{"formula": "rhombohedral ZnIn2SiO6", "sg": "No. 148", "xc": "HSE06", "theoretical E_g [eV]": 3.47}
{"formula": "SnGeSTe", "sg": "R3m", "case": "+0.8% biaxial strain in the (0001) plane", "xc": "PBEsol", "theoretical E_g [eV]": 0.16}
{"formula": "tetragonal InAl2NAs2", "sg": "No. 119", "case": "ε_biax = +1% in the (001) plane", "xc": "LDA (VWN)", "theoretical E_g [eV]": 0.00}
{"formula": "orthorhombic cadmium zinc sulfide CdZn3S4", "sg": "No. 38", "case": "ε_biax = +1.6% in the (001) plane", "xc": "HSE06", "theoretical E_g [eV]": 2.81, "experimental value": "Cd0.25Zn0.75S (alloy, P63mc): band gap = 3.2 eV (film, optical absorption)"}
{"formula": "rhombohedral lead zinc selenide Pb3Zn2Se5", "sg": "No. 160", "case": "ε_biax = +2% in the (0001) plane", "xc": "vdW-DF", "theoretical E_g [eV]": 0.91}
{"formula": "tetragonal Pb4S3Se", "sg": "No. 123", "xc": "r2SCAN0", "theoretical E_g [eV]": 1.54}
{"formula": "monoclinic GaCl2I", "sg": "No. 12", "xc": "rVV10", "theoretical E_g [eV]": 2.34}
{"formula": "trigonal zirconium tin platinum sulfide ZrSnPtS6", "sg": "No. 156", "case": "strained +0.75% in shear between [1-100] and [0001]", "xc": "rev-vdW-DF2", "theoretical E_g [eV]": 0.48}
{"formula": "KNO2", "sg": "Cm", "xc": "LDA", "theoretical E_g [eV]": 2.21}
{"formula": "Pd5GaSe", "sg": "P4/mmm", "xc": "vdW-DF3-opt1", "theoretical E_g [eV]": 0.00}
{"formula": "tetragonal zirconium telluride ZrTe4", "sg": "No. 124", "case": "at the lattice parameters of TiTe4", "xc": "BEEF-vdW", "theoretical E_g [eV]": 0.00}
{"formula": "orthorhombic SnSi4C", "sg": "No. 44", "xc": "WC", "theoretical E_g [eV]": 0.00}
{"formula": "GaPS3Se", "sg": "P1", "xc": "LDA", "theoretical E_g [eV]": 1.99}
{"formula": "Sr2CuGa3", "sg": "P-6m2", "xc": "LDA", "remark": "doubtful: it relaxed to a cell whose proportions differ from the given one's by over 8%", "theoretical E_g [eV]": 0.00}
{"formula": "tetragonal indium aluminum nitride In2AlN3", "sg": "No. 119", "case": "ε_biax = +0.75% in the (001) plane", "xc": "GW (G0W0@r2SCAN)", "theoretical E_g [eV]": 1.41}
{"formula": "trigonal InGa3NSb3", "sg": "No. 156", "xc": "r²SCAN", "theoretical E_g [eV]": 0.00}